Calculated properties

When γ-TiAl (P4/mmm) (-0.8% uniaxial strain along [110]) is calculated with EAM (force field), the average volume per atom is 17 A^3/atom.
We ran DFT (PBE) on hexagonal MoW2N3 (P-6m2) and found that its computed bandgap energy is 0.0 eV.
We ran revPBE on CaF2-type platinum dialuminide and found that its density of electronic states g(E) within roughly 0.2 eV on either side of the Fermi level is 0.389 states/eV per atom and its mean Fermi speed is 9.996 10⁵ m/s.
When boron subarsenide (B6As) is calculated with DFT (PBEsol), the wavenumber of the lowest-lying optical phonon at the Brillouin zone centre (negative if imaginary) is 222.9 cm-1, the mean phonon thermal conductivity κ_ph at a temperature of 300 K is 132.8 W/mK, the 300 K lattice thermal conductivity (LTC) transverse to the c axis is 143.2 W/mK, the κ_ph ∥ c at 300 K is 112.0 W/mK and the average lattice thermal conductivity of the isotopically pure crystal at 300 K is 143.0 W/mK. As measured, it has a thermal conductivity of 1.2 W/(cm K), or 120 W/(m K) (rhombohedral).
We ran DFT (PBEsol) on tetragonal Cu2LaSi2 (I4/mmm) and found that its ρ is 6.454 g/cm3, its nearest-neighbor distance averaged over all atoms is 2.551 Å, its unit-cell edge length a is 4.110 Å, its length of lattice vector c is 9.817 Å and its ⟨d_NN⟩ (Cu site, 4-fold coordination) is 2.401 Å. In experiments on it, a = 4.152, c = 9.932 Å (ThCr2Si2 type, powder, 300 K, X-ray diffraction).
We ran DFT (PBE) on cubic diamond (carbon) (at a pressure of 8 GPa) and found that its Hill-averaged shear modulus G_H is 537.1 GPa, its Young's modulus (Voigt–Reuss–Hill average) is 1162 GPa, its elastic stiffness c11 is 1093 GPa, its elastic stiffness c12 is 147.3 GPa and its elastic stiffness c44 is 584.8 GPa. Experimentally, C (cubic, Fd-3m) at ambient pressure has a C44 of 577.4 GPa (298 K). Experimentally, C (diamond, Fd-3m) at ambient pressure has a shear modulus of 535.7 GPa (298 K, isotropic average), a Young's modulus of 1000 GPa (type IIa), a C11 of 1079 GPa (single crystal, 298 K, adiabatic) and a C12 of 125.3 GPa (single crystal, GHz-ultrasonic interferometry).
We ran DFT (PBEsol) on rock-salt cesium fluoride (Fm-3m) (at a pressure of 1 GPa) and found that its elastic stiffness c44 is 7.12 GPa, its Poisson's ratio (Hill) is 0.334, its polycrystalline P-wave velocity is 3.073 km/s, its S-wave velocity of the polycrystalline material is 1.533 km/s and its θ_D from elastic constants is 173.9 K. As measured, CsF (Fm-3m) at ambient pressure has a Poisson's ratio of 0.318 (Voigt-Reuss-Hill average of Haussühl's measured elastic constants) and a Debye temperature of 245 K. As measured, CsF (rocksalt, Fm-3m) at ambient pressure has a C44 of 8 GPa (298 K, room-temperature data).
We ran revPBE on zinc-blende BP (F-43m) and found that its direction-averaged hole mass m_h (harmonic mean) is 0.281 mₑ.
When HfRh3 (Pm-3m) is calculated with r2SCAN meta-GGA, the enthalpy of formation is -0.8 eV/atom.
When trigonal InGa2P3 (P3m1) is calculated with r2SCAN meta-GGA, the direction-averaged hole mass m_h (harmonic mean) is 0.229 mₑ.
We ran DFT (PBEsol) on LiBSnO4 (I-4) (remark: doubtful) and found that its direction-averaged hole mass m_h (harmonic mean) is 2.634 mₑ.
We ran PET-OMat-S (machine-learned potential) on tetragonal CuKTe (P4/nmm) and found that its average volume per atom is 28 A^3/atom. Experimentally, CuKTe (P63/mmc) has a volume of 28.57 Å³/atom (diffraction).
We ran SCAN on LiMgAs (F-43m) and found that its computed direct band gap is 2.374 eV.
When AlB2-type zirconium diboride is calculated with SCAN, the density of electronic states g(E) within roughly 0.4 eV on either side of the Fermi level is 0.090 states/eV per atom.
We ran DFT (PBEsol) on tetragonal Ge2Si (I4_1/amd) (+1% equibiaxial strain in (001)) (remark: doubtful) and found that its κ_ph ∥ c at 300 K is 35.38 W/mK.
We ran LAK on zinc-blende gallium antimonide (F-43m) (uniaxially strained by -2% along [001]) and found that its average volume per atom is 30 A^3/atom.